Computed values

ilmenite-type O3SnZn (space group R-3); SevenNet-0 (machine-learned potential); volume per atom: 11.9 A^3/atom
Ti6Pt7Al16 (space group Fm-3m), Sn substituting for Al (12-fold site), 1 in 16; TPSS; DOS near EF (about ±0.4 eV): 0.375 states/eV per atom
orthorhombic InS (space group Pnnm), (001) surface, 7.9 Å film; PBE+D4; computed minimum direct band gap: 1.434 eV [lab value: bulk InS (orthorhombic, Pnnm): smallest direct gap = 2.58 eV (single crystal, 10 K, optical absorption)]
ordered In0.5Ga0.5N (space group P-4m2); PBEsol; calculated density: 6.628 g/cc; average distance from each atom to its closest neighbor: 2.014 angstrom; avg. distance from In to its 4 NNs: 2.140 angstrom; avg. distance from Ga to its 4 NNs: 1.972 angstrom
wurtzite CdSe (space group P63mc), (10-10) surface, 14.9 Å film; PBEsol; surface energy per unit area: 0.31 J/m2
CuInO2 (space group P3m1), (11-20) facet, 8.6 Å film; r2SCAN+SOC; WF: 4.82 eV
As2In4PSb (space group Pmm2); PBEsol; calculated density: 5.457 g/cc; average distance from each atom to its closest neighbor: 2.617 angstrom; unit-cell edge length a: 4.341 angstrom; lattice constant b: 8.717 angstrom; lattice parameter c: 6.127 angstrom; avg. distance from Sb to its 4 NNs: 2.789 angstrom
Ca2ClFeO3 (space group P4/nmm), sheet, 1 layer; PBE+D3(BJ); WF: 4.75 eV